DFT results

## ScRh₂Si₂ (scandium rhodium silicide) (I4/mmm), on the lattice of ScCu2Si2
GGA-PBEsol results
ρph(300 K) in the ab plane: 17.57 uOhm cm
c-axis electron-phonon resistivity at 300 K: 7.263 uOhm cm
EPC constant λ: 0.233
electron mean free path at 300 K: 12.28 nm

## Sc₃GaAl₃Ge₂ (scandium gallium aluminum germanide) (P-62m)
r2SCAN meta-GGA results
ρph(300 K) in the ab plane: 45.37 uOhm cm
c-axis electron-phonon resistivity at 300 K: 59.71 uOhm cm
EPC constant λ: 0.378
electron mean free path at 300 K: 4.989 nm

## YTaGe (yttrium tantalum germanide) (P4/nmm), on the lattice of YZrGe
GGA-PBEsol results
ρph(300 K) in the ab plane: 61.29 uOhm cm
c-axis electron-phonon resistivity at 300 K: 126.7 uOhm cm
EPC constant λ: 0.449
electron mean free path at 300 K: 2.775 nm

## PdRh₃ intermetallic (P4/mmm)
r2SCAN meta-GGA results
ρph(300 K) in the ab plane: 8.451 uOhm cm
c-axis electron-phonon resistivity at 300 K: 9.923 uOhm cm
EPC constant λ: 0.392
electron mean free path at 300 K: 5.976 nm

## SrLaCu₂P₂ (strontium lanthanum copper phosphide) (P-3m1), on the lattice of SrLaPt2P2
GGA-PBEsol results
ρph(300 K) in the ab plane: 38.78 uOhm cm
c-axis electron-phonon resistivity at 300 K: 389.6 uOhm cm
EPC constant λ: 0.287
electron mean free path at 300 K: 5.750 nm

## Zr2InC (R-3m)
r2SCAN meta-GGA results
ρph(300 K) in the ab plane: 11.76 uOhm cm
c-axis electron-phonon resistivity at 300 K: 47.25 uOhm cm
EPC constant λ: 0.216
electron mean free path at 300 K: 13.12 nm

## beta-YAl3 (R-3m)
r2SCAN meta-GGA results
ρph(300 K) in the ab plane: 20.63 uOhm cm
c-axis electron-phonon resistivity at 300 K: 16.70 uOhm cm
EPC constant λ: 0.297
electron mean free path at 300 K: 10.73 nm

## CuRh₂ intermetallic (P-3m1), on the lattice of IrRh2
GGA-PBEsol results
ρph(300 K) in the ab plane: 8.137 uOhm cm
c-axis electron-phonon resistivity at 300 K: 8.547 uOhm cm
EPC constant λ: 0.288
electron mean free path at 300 K: 7.797 nm

## Nb₄WMo intermetallic (P-3m1)
r2SCAN meta-GGA results
ρph(300 K) in the ab plane: 11.20 uOhm cm
c-axis electron-phonon resistivity at 300 K: 11.15 uOhm cm
EPC constant λ: 0.623
electron mean free path at 300 K: 6.174 nm

## B₂CLuNi₂ (I4/mmm), +0.5% uniaxial strain along [001]
r2SCAN meta-GGA results
ρph(300 K) in the ab plane: 46.93 uOhm cm
c-axis electron-phonon resistivity at 300 K: 47.08 uOhm cm
EPC constant λ: 1.336
electron mean free path at 300 K: 2.710 nm
measured: unstrained B2CLuNi2 (I4/mmm): resistivity = 46.8 μΩ cm (single crystal, in the basal plane, 295 K, in-plane resistivity), resistivity = 47 μΩ cm (single crystal, 300 K), electron–phonon coupling constant = 1.14 (single crystal, by McMillan's formula, from Tc and the Debye temperature)

## Sc₂AgZn intermetallic (P4/mmm)
r2SCAN meta-GGA results
ρph(300 K) in the ab plane: 23.58 uOhm cm
c-axis electron-phonon resistivity at 300 K: 38.30 uOhm cm
EPC constant λ: 0.324
electron mean free path at 300 K: 5.418 nm

## PdNiGe (palladium nickel germanide) (P4/nmm)
GGA-PBEsol results
ρph(300 K) in the ab plane: 11.56 uOhm cm
c-axis electron-phonon resistivity at 300 K: 12.45 uOhm cm
EPC constant λ: 0.119
electron mean free path at 300 K: 25.31 nm

## TiMoInC (P63mc)
r2SCAN meta-GGA results
ρph(300 K) in the ab plane: 25.36 uOhm cm
c-axis electron-phonon resistivity at 300 K: 42.58 uOhm cm
EPC constant λ: 0.338
electron mean free path at 300 K: 6.086 nm

## CuAuAgIn (P42/mmc), on the lattice of PdAuAgIn
GGA-PBEsol results
ρph(300 K) in the ab plane: 7.239 uOhm cm
c-axis electron-phonon resistivity at 300 K: 9.670 uOhm cm
EPC constant λ: 0.449
electron mean free path at 300 K: 11.65 nm

## AuPd intermetallic (I4₁/amd)
GGA-PBEsol results
ρph(300 K) in the ab plane: 3.592 uOhm cm
c-axis electron-phonon resistivity at 300 K: 4.373 uOhm cm
EPC constant λ: 0.067
electron mean free path at 300 K: 42.52 nm
measured: AuPd (alloy, Fm-3m): resistivity = 23.53 μΩ cm (293 K, recommended value from a critical evaluation of measurements)

## SrPd₂Au₄ intermetallic (I4/mmm)
r2SCAN meta-GGA results
ρph(300 K) in the ab plane: 12.02 uOhm cm
c-axis electron-phonon resistivity at 300 K: 24.61 uOhm cm
EPC constant λ: 0.204
electron mean free path at 300 K: 17.48 nm

## RuPt₂AgAl₂ intermetallic (P-4m2)
r2SCAN meta-GGA results
ρph(300 K) in the ab plane: 20.95 uOhm cm
c-axis electron-phonon resistivity at 300 K: 67.11 uOhm cm
EPC constant λ: 0.236
electron mean free path at 300 K: 7.590 nm

## NiAs-type AlAs (P6₃/mmc)
GGA-PBEsol results
ρph(300 K) in the ab plane: 37.94 uOhm cm
c-axis electron-phonon resistivity at 300 K: 31.05 uOhm cm
EPC constant λ: 0.435
electron mean free path at 300 K: 8.171 nm

## gamma-N₃Nb₄
GGA-PBEsol results
ρph(300 K) in the ab plane: 27.41 uOhm cm
c-axis electron-phonon resistivity at 300 K: 27.20 uOhm cm
EPC constant λ: 0.715
electron mean free path at 300 K: 3.873 nm
measured: NbN0.75 (alloy): resistivity = 109 μΩ cm (300 K)

## CCuNb₂S₂ (P3m1)
GGA-PBEsol results
ρph(300 K) in the ab plane: 36.43 uOhm cm
c-axis electron-phonon resistivity at 300 K: 184.9 uOhm cm
EPC constant λ: 0.540
electron mean free path at 300 K: 3.858 nm

## WNbC (tungsten niobium carbide) (P-3m1)
r2SCAN meta-GGA results
ρph(300 K) in the ab plane: 17.04 uOhm cm
c-axis electron-phonon resistivity at 300 K: 15.51 uOhm cm
EPC constant λ: 0.441
electron mean free path at 300 K: 7.131 nm

## SrAlSi (I41md), on the lattice of SrGaSi
GGA-PBEsol results
ρph(300 K) in the ab plane: 67.44 uOhm cm
c-axis electron-phonon resistivity at 300 K: 73.17 uOhm cm
EPC constant λ: 0.857
electron mean free path at 300 K: 3.032 nm

## ZrMoC (P31m), on the lattice of TiMoC
r2SCAN meta-GGA results
ρph(300 K) in the ab plane: 85.26 uOhm cm
c-axis electron-phonon resistivity at 300 K: 64.61 uOhm cm
EPC constant λ: 0.451
electron mean free path at 300 K: 4.162 nm

## LiCu₆Ge (lithium copper germanide) (P-6m2)
r2SCAN meta-GGA results
ρph(300 K) in the ab plane: 11.25 uOhm cm
c-axis electron-phonon resistivity at 300 K: 6.710 uOhm cm
EPC constant λ: 0.316
electron mean free path at 300 K: 13.85 nm